* willemite-II Si3N4 (I-43d, No. 220): r2SCAN calculated largest spacing between adjacent energy levels near the Fermi level 4.648 eV, calculated E_LUMO − E_HOMO 4.648 eV; vs measured: Si3N4 (amorphous): band gap = 5.0 eV (298 K)
* SiGe (P21/m), Ga substituting for Si (next to 1 Ge and 3 Si), under -1.2% of biaxial strain in the (001) plane ({110} on the underlying cubic axes), 6.25% Ga: AM05 calculated largest spacing between adjacent energy levels near the Fermi level 0.298 eV, calculated E_LUMO − E_HOMO 0.000 eV; vs measured: Si0.5Ge0.5 (alloy, amorphous): optical gap = 1.43 eV (film, hydrogenated a-Si,Ge:H, about 50 at.% Ge, magnetron sputtered, Tauc plot)
* In3GaAl2As6 (P3m1), neutral H interstitial, 36-atom cell: r2SCAN calculated largest spacing between adjacent energy levels near the Fermi level 0.364 eV, calculated E_LUMO − E_HOMO 0.000 eV
* ordered Mg0.5Zn0.5O (P3m1, No. 156), N_{O} (next to 1 Mg and 3 Zn), under +2.4% of biaxial strain in the (0001) plane, 5.56% N: WC calculated largest spacing between adjacent energy levels near the Fermi level 1.095 eV, calculated E_LUMO − E_HOMO 0.293 eV; vs measured: Mg0.5Zn0.5O (alloy): band gap = 4.5 eV (film)
* halite (NaCl), neutral Cu_{i}, 32-atom cell: PBE calculated largest spacing between adjacent energy levels near the Fermi level 2.636 eV, calculated E_LUMO − E_HOMO 0.000 eV; vs measured: undoped NaCl (Fm-3m): band gap = 8.5 eV
* SrHBr (P4/nmm): HSE06@PBE calculated largest spacing between adjacent energy levels near the Fermi level 4.904 eV, calculated E_LUMO − E_HOMO 4.904 eV
* ordered Ge0.5Si0.5O2 (Pmmm, No. 47), B_{Ge} (site 2 of 2), 1 in 6: HSE06 calculated largest spacing between adjacent energy levels near the Fermi level 4.335 eV, calculated E_LUMO − E_HOMO 0.275 eV, net magnetic moment of the simulation cell (spin only) 0.998 μ_B, highest spin magnetic moment among all atomic sites 0.249 μ_B
* ScGe2SbTe5 (P3m1): r2SCAN0 calculated largest spacing between adjacent energy levels near the Fermi level 1.310 eV, calculated E_LUMO − E_HOMO 1.310 eV
* BiTiLa2O6 (R3, No. 146), neutral H_{i}, 30-atom cell: HSE06 (remark: doubtful) calculated largest spacing between adjacent energy levels near the Fermi level 1.612 eV
* ordered Hf0.5Zr0.5O2 (I4_1/a, No. 88), N_{O}, 6.25% N: HSE06@PBE calculated largest spacing between adjacent energy levels near the Fermi level 2.818 eV, calculated E_LUMO − E_HOMO 2.818 eV, net magnetic moment of the simulation cell (spin only) 1 μ_B, highest spin magnetic moment among all atomic sites 0.268 μ_B
* wurtzite AlN (P6_3mc, No. 186), neutral V_{Al}, 36-atom cell: PBE0 calculated largest spacing between adjacent energy levels near the Fermi level 3.097 eV, calculated E_LUMO − E_HOMO 1.706 eV, net magnetic moment of the simulation cell (spin only) 3 μ_B, highest spin magnetic moment among all atomic sites 0.475 μ_B; vs measured: undoped AlN (wurtzite, P63mc): band gap = 6.2 eV (300 K, direct)
* ZnF2 (Pbcn): B3LYP calculated largest spacing between adjacent energy levels near the Fermi level 6.372 eV, calculated E_LUMO − E_HOMO 6.372 eV; vs measured: ZnF2 (P42/mnm): band gap = 7.0 eV
* ordered Sn0.25Si0.75O2 (Cmmm, No. 65): PBE+D3 calculated largest spacing between adjacent energy levels near the Fermi level 3.511 eV, calculated E_LUMO − E_HOMO 3.511 eV
* SnCdLi2S4 (Pmn2_1, No. 31), As_{S} (site 2 of 3), 1 in 16: PBE calculated largest spacing between adjacent energy levels near the Fermi level 0.735 eV, calculated E_LUMO − E_HOMO 0.735 eV; vs measured: undoped SnCdLi2S4 (Pmn21): band gap = 3.26 eV (powder, diffuse reflectance)
* TiMg2GeO6 (R3, No. 146): PBE calculated largest spacing between adjacent energy levels near the Fermi level 3.160 eV, calculated E_LUMO − E_HOMO 3.160 eV
* Al2Ga3InN6 (Cm, No. 8), Ge_{Ga} (site 3 of 3), 16.7% Ge: r2SCAN calculated largest spacing between adjacent energy levels near the Fermi level 2.056 eV, calculated E_LUMO − E_HOMO 0.000 eV